Computed values

Li3Sb (Fm-3m)
functional: PBE0@PBE
theoretical electronic band gap: 1.8 eV
experimental value: band gap = 1.25 eV (β)

defect chalcopyrite ZnIn2Se4
functional: GGA-PBEsol
theoretical electronic band gap: 0.9 eV
experimental value: band gap = 1.82 eV

C3 Si2 Ti1 (I-4m2, no. 119), -0.5% biaxial strain in the (001) plane
functional: HSE06
theoretical electronic band gap: 1.6 eV

NiSi3P4 (I-42m), +2% biaxial strain in the (001) plane
functional: LDA
theoretical electronic band gap: 0.2 eV

Al1 As1 B2 P2 (I-4m2, no. 119), +1.5% uniaxial strain along [001], other dimensions held
functional: HSE06@PBE
theoretical electronic band gap: 1.2 eV

P2 Pd2 Sr1 (Fmmm, no. 69)
functional: LDA
theoretical electronic band gap: 0.0 eV
experimental value: P2 Pd2 Sr1 (ThCr2Si2 type, I4/mmm): band gap = 0 eV (a metal, no gap)

Cd1 Pb2 S2 Se1 (I4/mmm, no. 139)
functional: GGA-PBE
theoretical electronic band gap: 0.0 eV

anatase-type SnO2
functional: HSE06
theoretical electronic band gap: 3.3 eV
experimental value: SnO2 (phase not stated): band gap = 3.6 eV (macroscopic bulk)

wurtzite SiC
functional: HSE06@PBE
theoretical electronic band gap: 3.2 eV
experimental value: band gap = 3.2 eV (2H)

ordered Mg0.5Cd0.5Se (P3m1, no. 156)
functional: HSE06@PBE
theoretical electronic band gap: 2.1 eV

zincblende BeS (F-43m, no. 216), at 3 GPa
functional: HSE06
theoretical electronic band gap: 4.0 eV
experimental value: BeS (F-43m) at ambient pressure: band gap = 5.5 eV

Al1 As1, -2.4% uniaxial strain along [110]
functional: HSE06
theoretical electronic band gap: 1.9 eV
experimental value: unstrained Al1 As1 (F-43m): band gap = 2.2 eV (0 K)